First-principles data

HSE06 predicts that YAlI4 (C2/m) (using the YGaI4 cell parameters) has a calculated band gap E_g of 1.10 eV. MGGAC predicts that ordered Sc0.5Al0.5N (P4/mmm) ((001)-plane biaxial strain: +1.2%) has a calculated band gap E_g of 1.46 eV. mBEEF predicts that AuIn2 (P4/nmm) has a calculated band gap E_g of 0.00 eV. Experiment gives AuIn2 (Fm-3m) a band gap of 0 eV (a metal, no gap). r2SCAN gives Sn3GeSi10 (R3m) a calculated band gap E_g of 0.24 eV. LDA predicts that InAlP2 (P3m1) (at 2 GPa) has a calculated band gap E_g of 1.31 eV. Experiment gives In0.5Al0.5P (zincblende random alloy, F-43m) a smallest direct gap of 2.6 eV (film, low-temperature optical absorption). r2SCAN predicts that Y2ScCu3O6 (C2/m) has a calculated band gap E_g of 2.74 eV. HSE06 gives In2AlBN4 (I-4) (uniaxial strain ε = +1% along [110]) a calculated band gap E_g of 2.51 eV. HSE06 gives CdGaSbSe (R3m) ((0001)-plane biaxial strain: -1%) a calculated band gap E_g of 0.89 eV. LDA predicts that As4Te4SeS (P2/m) has a calculated band gap E_g of 0.50 eV. evGW@r²SCAN gives Sc2InAlGaN5 (Cm) a calculated band gap E_g of 3.49 eV. PBEsol predicts that Ga4NP3 (Pmm2) has a calculated band gap E_g of 0.00 eV. SCAN gives ZrNiP (P63/mmc) a calculated band gap E_g of 0.00 eV.